DFT results

When orthorhombic TaRuSi (space group Pnma) is calculated with hybrid DFT (HSE06) (remark: doubtful: it includes the strain energy of another functional's geometry), the ΔH_f is -0.83 eV per atom.
When rhenium on the silicon site in tetragonal Zr₂Si (space group I4/mcm) (25% Re) is calculated with hybrid DFT (HSE06), the density of states N(E) averaged over approximately E_F ± 0.4 eV is 0.605 states/eV per atom.
We ran DFT (PBEsol) on tetragonal Ta₅Mn₄Rh(110) surface (space group P4/mmm) (8.5 Å film) and found that its density of states N(E) averaged over approximately E_F ± 0.2 eV is 0.908 states/eV per atom.
When a neutral carbon-site vacancy (next to 4 Si) in orthorhombic SiC (space group Amm2) (48-atom cell) is calculated with MS1, the calculated largest energy gap near the Fermi level is 0.709 eV and the calculated E_LUMO − E_HOMO is 0.709 eV. In experiments on undoped SiC (6H, P63mc), the band gap is 3.0 eV (UV-Vis-NIR transmission).
When tetragonal Sc₃RhNi₂ (space group P4/mmm) is calculated with DFT (PBEsol), the lowest zone-center optical phonon frequency (negative if imaginary) is 94.97 1/cm.
When bismuth on the calcium site (site 3 of 3) in monoclinic Ca₅ZnO₆ (space group C2/m) (1 in 20) is calculated with DFT (r2SCAN), the calculated largest energy gap near the Fermi level is 3.210 eV and the calculated E_LUMO − E_HOMO is 0.000 eV.
We ran vdW-DF-C09 on monoclinic HfPt₂S₃Se₃ (space group Cm) and found that its electron band mass is 0.43 m₀.
When tetragonal Na₂CrO₄(100) surface (space group I-42m) (13.8 Å film) is calculated with DFT (PBEsol), the ionization potential (IP) is 6.64 eV.
When a neutral W vacancy (site 2 of 2) in Hf2ZrW3C6 (space group C2/m) (24-atom cell) is calculated with DFT (PBEsol), the density of states N(E) averaged over approximately E_F ± 0.4 eV is 0.266 states/eV per atom.
When tetragonal AgIn₂PTe₂ (space group I-4m2) is calculated with DFT (PBEsol) (remark: doubtful: it relaxed to a cell whose proportions differ from the given one's by over 8%), the incompressibility is 51 GPa.
We ran TM on the (001) surface of Hf4TiN4 (space group I4/m) (4.5 Å film) and found that its density of states N(E) averaged over approximately E_F ± 0.2 eV is 0.433 states/eV per atom.
When calcium on the lanthanum site in rhombohedral La₂Ru₃Fe (space group R-3m) (1 in 8) is calculated with PBEsol+DMFT, the max. long-lived d moment (PM state) is 2.255 μ_B and the max. instantaneous d moment is 2.606 μ_B.